{"compound": "AsBiS6Sb2", "space_group": "Cm", "method": "r2SCAN+D3(BJ)", "ρ_calc [g/cm3]": 4.803, "average nearest-neighbor distance [Å]": 2.455, "lattice parameter a [Å]": 14.42, "lattice parameter b [Å]": 3.749, "lattice parameter c [Å]": 9.255, "conventional-cell β [°]": 95.81}
{"compound": "Co3Ge2Mn3", "space_group": "Amm2", "method": "DFT (PBEsol)", "density of states N(E) averaged over approximately EF ± 0.4 eV [states/eV per atom]": 1.161, "spin polarization near the Fermi level [%]": -13.94, "largest on-site spin moment [μB]": 1.889}
{"compound": "Cu2Sb-type MnAlGe", "space_group": "P4/nmm", "method": "PET-OMat-S (machine-learned potential)", "volume [Å³/atom]": 14.9, "lab value": "volume = 15.15 Å³/atom (diffraction)"}
{"compound": "Pb2Se3Sn (11-20)", "space_group": "P-3m1", "system": "10.7 Å thick film", "method": "DFT (PBEsol)", "calculated Eg [eV]": 0.00, "lab value": "Pb2Se3Sn (alloy, Fm-3m): band gap = 0.1 eV (film, doped, 2 K, infrared Landau-level magneto-spectroscopy)"}
{"compound": "SbPbBiO6", "space_group": "P312", "method": "PBE0@PBE", "calculated HOMO-LUMO gap [eV]": 2.575}
{"compound": "W2MoSi6", "space_group": "Immm", "method": "DFT (LDA)", "remark": "doubtful", "density of states N(E) averaged over approximately EF ± 0.2 eV [states/eV per atom]": 0.090}
{"compound": "BrClCs2", "space_group": "P4/mmm", "system": "selenium substituting for chlorine (SeCl), substituted fraction x = 1/8", "method": "r2SCAN+rVV10", "remark": "doubtful: the run may have ended in a false, metastable or unconverged electronic or spin state", "calculated largest energy gap near the Fermi level [eV]": 4.037, "calculated HOMO-LUMO gap [eV]": 0.000}
{"compound": "C2MgY2", "space_group": "P-6m2", "method": "DFT (PBEsol)", "remark": "doubtful: the average over energy may be far from the value at the Fermi level itself, and can even change the other way", "density of states N(E) averaged over approximately EF ± 0.4 eV [states/eV per atom]": 0.267}
{"compound": "gamma-BrCu", "method": "PET-MAD-S 1.6 (machine-learned potential)", "volume [Å³/atom]": 22.5, "lab value": "volume = 23.03 Å³/atom (diffraction)"}
{"compound": "CNNb2 (11-20)", "space_group": "R-3m", "system": "9.4 Å thick film", "method": "MACE-MPA-0 (machine-learned potential)", "γ_surf [J/m2]": 2.08}
{"compound": "NaSbSeTe", "space_group": "Pmn21", "system": "neutral sodium-site vacancy (VNa), 32 atoms per supercell, pure elements as reference", "method": "PET-OMAD-S+D3(BJ) (machine-learned potential)", "defect formation energy [eV]": 2.81}
{"compound": "CdMg6S8Zn", "space_group": "P-1", "method": "optB88-vdW", "effective mass of electrons [m0]": 0.33}